First-principles data

| compound | symmetry | case | theory | remark | result | lab value |
|---|---|---|---|---|---|---|
| TaZrLaO₆ | P312 | - | PBE | doubtful | hole eff. mass (directional harmonic avg.) 2.041 m₀ | - |
| MoWSSe₃ | P3m1 | +1.5% equibiaxial strain in (0001) | PBE+D3(BJ) | - | hole eff. mass (directional harmonic avg.) 0.766 m₀; strain-induced change in total energy 6.142 meV atom⁻¹; average in-plane normal stress (+ tensile, − compressive) 3.447 GPa | - |
| SnZrS₄ | - | two-dimensional structure | WC | doubtful: the gap is so narrow that the bands may be inverted | hole eff. mass (directional harmonic avg.) 0.319 m₀ | - |
| Mg₂Br₃I | P3m1 | - | PBE+D3(BJ) | - | hole eff. mass (directional harmonic avg.) 0.581 m₀; Hill-averaged shear modulus GH 11.77 GPa; Hill-averaged Young's modulus 29.47 GPa; c11 58.47 GPa; c12 16.24 GPa | - |
| TiHf₂SiO₈ | I4̄m2 | [110], [001] shear strain component = +1.2% | LAK | - | hole eff. mass (directional harmonic avg.) 4.638 m₀; strain-induced change in total energy 0.423 meV atom⁻¹; shear component of the stress tensor 0.786 GPa | - |
| ReVS₄ | - | two-dimensional structure, both in-plane lattice constants changed by -2% | AM05 | doubtful | hole eff. mass (directional harmonic avg.) 1.306 m₀ | - |
| scotlandite (lead(II) sulfite) | - | - | LAK | - | hole eff. mass (directional harmonic avg.) 2.344 m₀ | - |
| Al₃LuO₆ | R3 | - | PBE | doubtful | hole eff. mass (directional harmonic avg.) 2.394 m₀ | - |
| GaScMgO₄ | R3m | -0.8% equibiaxial strain in (0001) | PBEsol | doubtful | hole eff. mass (directional harmonic avg.) 1.473 m₀ | - |
| Ba2NF | P-3m1 | +4.5% biaxial strain in the (0001) plane, other dimensions held | GLLB-SC | doubtful | hole eff. mass (directional harmonic avg.) 4.550 m₀ | - |
| In2AlGaSb3As | Cm | - | r2SCAN | - | hole eff. mass (directional harmonic avg.) 0.079 m₀ | - |
| TiZrHf₂O₈ | R3m | - | BLYP | - | hole eff. mass (directional harmonic avg.) 0.745 m₀ | - |
| GaInP₂ | Pmn2₁ | - | LDA | - | hole eff. mass (directional harmonic avg.) 0.160 m₀ | - |
| molybdenum disulphide (MoS₂) | R3m | at the lattice parameters of MoSe₂ | GLLB-SC | - | hole eff. mass (directional harmonic avg.) 0.810 m₀ | unstrained MoS2 (2H, P63/mmc): hole mass = 0.8 m_e (in the basal plane, 20 K, ARPES) |
| WSSe | - | two-dimensional structure, +4% uniaxial strain along the shortest lattice vector | vdW-DF-C09 | doubtful | hole eff. mass (directional harmonic avg.) 2.264 m₀ | - |
| lithium calcium silicate (Li₂CaSiO₄) | I4̄2m | 7.5 GPa | SCAN | - | hole eff. mass (directional harmonic avg.) 1.843 m₀ | - |